Formula	Symmetry	Case	Theory	Result	expt.
Si₂N₂O	Cmc2₁	+2% uniaxial strain along [100]	GLLB-SC	computed bandgap 7.6 eV	-
MoSeTe	R3m	-	vdW-DF2	heat of formation -0.3 eV per atom	-
NiFe₂Pt₃	Pmm2	-	MACE-MPA-0 (machine-learned potential)	softest optical mode frequency at q = 0 (negative if unstable) 55.33 cm^-1	-
NaSbTe₂	R-3m	+1.2% uniaxial strain along [0001]	HSE06@PBE	computed minimum direct band gap 1.536 eV	unstrained NaSbTe2 (alloy, Fm-3m): band gap 0.47 eV